| compound | symmetry | case | theory | remark | result | experimental value |
|---|---|---|---|---|---|---|
| ordered Zr0.25Ti0.75O2 | Cm, no. 8 | neutral titanium vacancy (site 2 of 3), 36-atom cell | vdW-DF-C09 | - | M_tot per cell 4 μB; largest atomic spin magnetic moment 0.660 μB | - |
| ordered In0.5Ga0.5S | - | neutral sulfur vacancy (next to 3 Ga) in a sheet, 36-atom cell | GGA-PBE | - | theoretical maximum bandgap in the neighbourhood of the Fermi energy 0.783 eV; theoretical energy gap between occupied and unoccupied states 0.783 eV | - |
| NiRuSi4 | P4/mmm | - | PBE+rVV10L | doubtful: it includes the strain energy of another functional's geometry | alloy formation enthalpy from the Fm-3m parent compounds NiSi2 and RuSi2 -55.48 meV per atom | - |
| TaMoTe2Se2 | - | 2D sheet | GGA-PBEsol | - | electron work function 5.0 eV | - |
| (010) AgAlSSe surface | Cc, no. 9 | 4.1 Å film | r²SCAN | - | conduction band minimum below the vacuum level 3.4 eV | - |
| indium gallium aluminum nitride In2GaAl3N6 | Cm, no. 8 | neutral interstitial fluorine atom, 36-atom cell, from the pure elements | PET-MAD-S 1.6 (machine-learned potential) | - | defect formation energy -0.5 eV | - |
| (001) eta-AuSn4 surface | Ccce, no. 68 | 9.8 Å film | GGA-PBEsol | - | N(E) within ~0.2 eV of EF 0.448 states/eV per atom | - |
| (10-11) rhombohedral bismuth surface | - | 7.6 Å film | GGA-PBE | - | average distance from each atom to its closest neighbor 3.125 Å; z_max − z_min of the slab's atomic positions 5.525 Å; shortest interatomic distance 3.125 Å | - |
| ordered Ga0.8Al0.2Sb | R3m, no. 160 | - | PET-OMAD-S+D3(BJ) (machine-learned potential) | - | C44 23.19 GPa; polycrystalline Poisson's ratio ν (Hill average) 0.288; empirically estimated Vickers hardness 3.999 GPa; vL (polycrystal) 4.023 km s⁻¹; polycrystalline transverse sound velocity 2.195 km s⁻¹; θD from the mean sound velocity 241.1 K | - |
| Ga2Sc5InN8 | P1 | - | PET-MAD-S 1.6+D3(BJ) (machine-learned potential) | - | compression modulus 142 GPa | - |
| ordered In0.5Al0.5P | R3m, no. 160 | - | GGA-PBE | - | theoretical maximum bandgap in the neighbourhood of the Fermi energy 1.197 eV; theoretical energy gap between occupied and unoccupied states 1.197 eV | In0.5Al0.5P (zincblende random alloy, F-43m): smallest direct gap 2.6 eV (film, low-temperature optical absorption) |
| LiFeP | P4/nmm | Cu substituting for Fe, 1 in 8 | GGA-PBEsol | - | N(E) within ~0.4 eV of EF 0.396 states/eV per atom | - |
| YSc2AlN4 | P2/m | Si substituting for Al, 1 in 4 | LDA | - | unit-cell parameter a 5.466 Å; lattice parameter b 3.138 Å; unit-cell edge length c 5.488 Å; average distance from the impurity site to the 6 nearest atoms 2.079 Å; change in cell volume per atom -0.809 % | - |
| (100) WGeSi surface | I4mm, no. 107 | 4.9 Å film | GGA-PBE | - | surface formation energy 2.1 J m⁻² | - |
| ordered Si0.5Ge0.5 | P-6m2, no. 187 | - | PBEsol0 | - | theoretical band gap Eg 1.5 eV | Si0.5Ge0.5 (alloy, amorphous): optical gap 1.43 eV (film, hydrogenated a-Si,Ge:H, about 50 at.% Ge, magnetron sputtered, Tauc plot) |
| W3GeSi5 | Fmm2, no. 42 | neutral tungsten vacancy (next to 1 Ge and 9 Si), 27-atom cell | GGA-PBEsol | - | N(E) within ~0.4 eV of EF 0.177 states/eV per atom | - |
| gallium aluminum nitride GaAl2N3 | Cm, no. 8 | germanium on the aluminum site (site 2 of 4), 1 in 8 | LDA | doubtful: it includes the strain energy of another functional's geometry | ΔE_sub 4.6 eV | - |
| HfTiSi4 | C2/m | - | GGA-PBEsol | - | cell volume per atom 15 A^3/atom | - |
| yttrium scandium tantalum oxide YScTa2O8 | P2, no. 3 | - | GGA-PBE | - | average electron effective mass 2.47 m_e | - |
| (010) ordered Hf0.5Ti0.5 surface | Cm, no. 8 | 6.1 Å film | GGA-PBEsol | - | surface formation energy 2.0 J m⁻² | - |
| ZnO (zinc oxide) | - | thin (110)-oriented layer, about 9 Å thick, with Fe for the outermost Zn | GGA-PBEsol | - | electron work function 4.0 eV | - |
| TaNbC2 | P4/mmm | (110) surface, 4.5 Å film | GGA-PBEsol | - | surface formation energy 1.9 J m⁻² | - |
| ordered NiGe0.25Si0.75 | R3, no. 146 | iron on the nickel site (next to 1 Ge, 6 Ni and 6 Si), 1 in 16 | GGA-PBE | - | ΔE_sub -0.4 eV | - |
| Cu3Au-type ScPt3 | - | - | LDA | - | N(E) within ~0.4 eV of EF 0.607 states/eV per atom | - |
| (001) rock-salt hafnium carbide surface | Fm-3m, no. 225 | 11.5 Å film | LDA | - | electron work function 4.5 eV | HfC (Fm-3m): work function 3.47 eV (298 K) |
| (11-20) ordered Al0.5Ga0.5N surface | P3m1, no. 156 | 6.3 Å film | GGA-PBEsol | - | conduction band minimum below the vacuum level 3.6 eV | - |
| NaH (sodium hydride) | Fm-3m, no. 225 | (001) surface, 16.8 Å film | r²SCAN | doubtful | shortest interatomic distance 2.379 Å | - |
| Ag (silver) | - | thin (001)-oriented layer, about 8 Å thick, with Pt for the outermost Ag | LDA | doubtful | N(E) within ~0.2 eV of EF 0.906 states/eV per atom | - |
| GeSi2N4 | P2_1/m, no. 11 | carbon on the nitrogen site (site 4 of 4), 1 in 16 | LDA | - | unit-cell parameter a 7.747 Å; lattice parameter b 2.969 Å; unit-cell edge length c 7.763 Å; average distance from the impurity site to the 3 nearest atoms 1.801 Å; change in cell volume per atom 1.309 % | - |
| MgO (magnesium oxide) | - | thin (110)-oriented layer, about 10 Å thick, with Ni for the outermost Mg | r²SCAN | - | theoretical band gap Eg 0.7 eV | - |
| strontium hafnium oxide Sr2HfO4 | Pbam, no. 55 | barium on the strontium site, 1 in 8 | GGA-PBE | - | ΔE_sub 0.8 eV | - |
| SnSSe | P-6m2, no. 187 | - | rVV10 | - | unit-cell parameter a 3.839 Å; unit-cell edge length c 11.47 Å; density 5.212 g/cm3; average distance from each atom to its closest neighbor 2.800 Å; average nearest-neighbor distance around Sn (CN = 6) 2.800 Å | - |